EAM (force field) predicts that Ti6Co3Al7 (No. 25) has a volume of 16 Å^3/atom. PET-MAD-S 1.6 (machine-learned potential) gives FeB-type TiB (biaxial ε∥ = +2%, (001) plane) a volume of 11 Å^3/atom. When unstrained TiB (Pnma) is measured, the volume is 10.67 Å³/atom (diffraction). PET-OMat-S (machine-learned potential) predicts that cubic ReO3 (No. 221) has a volume of 14 Å^3/atom. In experiments on it, the volume is 13.02 Å³/atom (diffraction). SevenNet-0 (machine-learned potential) predicts that HfMoP2 (No. 44) (uniaxially strained by -1.6% along [001]) (remark: doubtful: it relaxed to a cell whose proportions differ from the given one's by over 8%) has a volume of 16 Å^3/atom.